Simulation summary

BiLa4Sb (Cmmm) by PBE => electronic DOS in a window of about ±0.4 eV centered on the Fermi energy 1.183 states/eV per atom, total-energy difference E − E(ordered I4mm) -0.696 meV/atom
CdI2-type FeBr2 (P-3m1) by r2SCAN => electronic DOS in a window of about ±0.4 eV centered on the Fermi energy 0.709 states/eV per atom, max. atomic spin moment m_s 3.485 μ_B; vs measured: ordered moment 4.4 μB (CdI2-type, for Fe)
Ga4CoTh (Cmcm) by PBEsol => electronic DOS in a window of about ±0.4 eV centered on the Fermi energy 0.418 states/eV per atom
Mo2WTaGe4Si4 (Imm2) by rSCAN => electronic DOS in a window of about ±0.4 eV centered on the Fermi energy 0.274 states/eV per atom
Nb3Si5C4Ge4 (Pm) by PBEsol => electronic DOS in a window of about ±0.4 eV centered on the Fermi energy 0.338 states/eV per atom
Pt4GeSi (Pmc21) by LDA => electronic DOS in a window of about ±0.4 eV centered on the Fermi energy 0.213 states/eV per atom
WZr2SiO8 (R3m), +2.25% uniaxial strain along [0001], other dimensions held by WC (remark: doubtful: the average over energy may be far from the value at the Fermi level itself, and can even change the other way) => electronic DOS in a window of about ±0.4 eV centered on the Fermi energy 0.325 states/eV per atom
W2Ta2Se5Te3 (P3m1) by LDA+SOC => electronic DOS in a window of about ±0.4 eV centered on the Fermi energy 0.396 states/eV per atom
Sn4S4Se3Te (P3m1), +2% uniaxial strain along [11-20] by PBE+D3(BJ) => electronic DOS in a window of about ±0.4 eV centered on the Fermi energy 0.160 states/eV per atom, energy relative to the unstrained structure 2.425 meV/atom, uniaxial stress (+ tensile, − compressive) 1.592 GPa
Ca6CoPdTi2O12 (R32) by PBE (remark: doubtful: a missing or small moment may come from starting with too little spin, or none) => electronic DOS in a window of about ±0.4 eV centered on the Fermi energy 0.372 states/eV per atom, spin polarisation of the electronic states near the Fermi level -32.69 %, max. atomic spin moment m_s 2.584 μ_B
HfPt (P4/mmm) by LDA => electronic DOS in a window of about ±0.4 eV centered on the Fermi energy 0.892 states/eV per atom
Ge2Bi4Se3Te5 (R3m) by r2SCAN+rVV10 => electronic DOS in a window of about ±0.4 eV centered on the Fermi energy 0.320 states/eV per atom
In3V3As8 (Pm) by r2SCAN (remark: doubtful) => electronic DOS in a window of about ±0.4 eV centered on the Fermi energy 0.467 states/eV per atom, spin polarisation of the electronic states near the Fermi level -8.26 %, max. atomic spin moment m_s 1.012 μ_B
NiIrTi2Si2 (Pmn2_1), +3% biaxial strain in the (100) plane by r2SCAN => electronic DOS in a window of about ±0.4 eV centered on the Fermi energy 0.621 states/eV per atom, energy relative to the unstrained structure 21.79 meV/atom, average in-plane stress (tensile positive) 8.069 GPa
FeSb3 skutterudite, +3% shear strain between [110] and [001] by PBEsol => electronic DOS in a window of about ±0.4 eV centered on the Fermi energy 0.743 states/eV per atom, spin polarisation of the electronic states near the Fermi level -58.94 %, max. atomic spin moment m_s 0.920 μ_B, energy relative to the unstrained structure 2.359 meV/atom, tangential stress 1.068 GPa
C14 Os2Zr by WC => electronic DOS in a window of about ±0.4 eV centered on the Fermi energy 0.909 states/eV per atom
TiNb5W2C4 (Pm), +1.6% uniaxial strain along [001] by PBE => electronic DOS in a window of about ±0.4 eV centered on the Fermi energy 0.432 states/eV per atom
Al10RuTi5 (P4mm) by r2SCAN => electronic DOS in a window of about ±0.4 eV centered on the Fermi energy 0.487 states/eV per atom
Co4Ni4Si3Ge (Pm), +2% uniaxial strain along [010], other dimensions held by PBEsol => electronic DOS in a window of about ±0.4 eV centered on the Fermi energy 0.807 states/eV per atom
AlMo3C2 (P6_3/mmc), -1.2% biaxial strain in the (0001) plane by r2SCAN => electronic DOS in a window of about ±0.4 eV centered on the Fermi energy 0.727 states/eV per atom, energy relative to the unstrained structure 4.215 meV/atom, average in-plane stress (tensile positive) -4.300 GPa
orthorhombic TiNiSi (Pnma), +2% biaxial strain in the (001) plane by r2SCAN => electronic DOS in a window of about ±0.4 eV centered on the Fermi energy 0.499 states/eV per atom
AuAsS (Pnma) by r2SCAN => electronic DOS in a window of about ±0.4 eV centered on the Fermi energy 0.167 states/eV per atom
Co5Pt3Si8 (Cm) by PBEsol => electronic DOS in a window of about ±0.4 eV centered on the Fermi energy 0.304 states/eV per atom
La10Ge3Si3 (P-62m) by PBE => electronic DOS in a window of about ±0.4 eV centered on the Fermi energy 0.984 states/eV per atom